Formula, Symmetry, System, Theory, Remark, Result, experimental value
MnP-type platinum monogermanide (001), -, 9.1 Å slab, PET-MAD-S 1.6 (machine-learned potential), -, specific surface energy 1.14 J m⁻², -
MgCNi3, R-3m, -, r2SCAN meta-GGA, doubtful, DOS within ~0.4 eV of E_F 0.654 states/eV per atom, -
TaW3Se8, Pmm2, -, PBE+D3(BJ), -, heat of formation -0.62 eV atom⁻¹, -
BeCo₂Si (110), Fm3̄m, 3.8 Å slab, DFT-LDA, -, DOS within ~0.2 eV of E_F 0.922 states/eV per atom, -
CuGaW₂O₈, P2, "neutral missing W atom (VW) (6-fold site), calculated in a cell of 24 atoms", PBEsol0, doubtful, calculated width of the largest electronic gap close to E_F 1.894 eV, -
BaCr₂As₂ (101), I4/mmm, 11.5 Å slab, DFT (PBEsol), not the ground state, specific surface energy 1.09 J m⁻², -
theta-aluminium oxide (001), -, 16.4 Å slab, DFT-LDA, -, calculated lowest direct bandgap 2.838 eV, "bulk Al2O3 (α (sapphire), R-3c): band gap 8.8 eV"
α-Sr₂VO₄ (001), -, 12.6 Å slab, r2SCAN meta-GGA, -, total magnetic moment per atom 0.14 Bohr magnetons per atom, -
1T-titanium(IV) sulfide, -, "Al-on-Ti substitution (AlTi), site fraction 1/9", rev-vdW-DF2, -, DOS within ~0.4 eV of E_F 0.190 states/eV per atom, -
wurtzite CdS, P63mc, "(11-20) surface, 10.3 Å film", DFT (PBEsol), -, IP 6.05 eV, CdS (P63mc): ionisation energy 7.26 eV (photoemission)
LiMgAs, F-43m, -, r2SCAN meta-GGA, -, lattice parameter a 6.157 Å; mass per unit volume 3.021 g/cc; ⟨d_NN⟩ 2.666 Å; minimum atomic pair distance r_min 2.666 Å, a = 6.19 Å (experimental value quoted from Pearson's Handbook)
MgAl2S2Se2, R-3m, "Cu substituting for Mg, under -2.4% of biaxial strain in the (0001) plane (on the ordered crystal's own axes), 1 in 4", PBE+D3, doubtful, calculated width of the largest electronic gap close to E_F 1.099 eV, -
CoAuCuIn, F4̄3m, -, DFT-LDA, doubtful, total magnetic moment per atom 0.03 Bohr magnetons per atom, -
trisilicon tetranitride, -, "(0001)-oriented slab, thickness ~7 Å, Sb replacing the outermost N atoms", HSE06@PBE, -, calculated lowest direct bandgap 2.355 eV, -
rock-salt SrO, Fm-3m, "(001) surface, 10.3 Å film", HSE06@PBE, -, IP 4.82 eV, -
IrCuAl₄, I422, -, rSCAN, -, calculated energy gap 0.00 eV, -
Fe₃CoB₂, Fmm2, "Mn-on-Fe substitution (MnFe) (next to 4 B, 3 Co and 8 Fe), doped with 16.7% manganese and biaxially strained by +1.6% in the (010) plane (tetragonal {110})", DFT-LDA, -, lattice parameter a 4.154 Å; unit-cell edge length b 6.869 Å; unit cell dimension c 7.113 Å; mean distance between the dopant and its 15 nearest neighbours 2.436 Å; relative change in mean atomic volume 0.352 %, -
FeSnAs (100), Pmn2₁, 6.0 Å slab, DFT (PBEsol), doubtful, specific surface energy 1.27 J m⁻², -
cubic strontium titanium oxide, -, -, DFT-LDA, -, calculated energy gap 1.75 eV, band gap 3.2 eV (bulk)
RuIrO₄, P4̄2₁m, -, MACE-MPA-0 (machine-learned potential), -, G_H 82.46 GPa; VRH-averaged elastic modulus E 222.6 GPa; c11 279.1 GPa; c12 220.2 GPa; c13 203.7 GPa; c33 450.4 GPa, -
anatase (titania), -, -, MACE-MPA-0 (machine-learned potential), -, heat of formation -3.21 eV atom⁻¹, "formation enthalpy -938.7 kJ/mol (anatase, 298 K)"
Sn5Si3Ge2, R3m, -, PET-OMat-S (machine-learned potential), -, K_0 45 GPa, -
SrH2, -, "(111) film, about 10 Å thick, with Cl for the outermost H", DFT (PBEsol), -, calculated lowest direct bandgap 3.181 eV, -
half-Heusler TiPtSn, F4̄3m, "neutral missing Ti atom (VTi), 24-atom simulation cell, with respect to the elemental phases", DFT (PBE), doubtful: it includes the strain energy of another functional's geometry, E_form 3.68 eV, -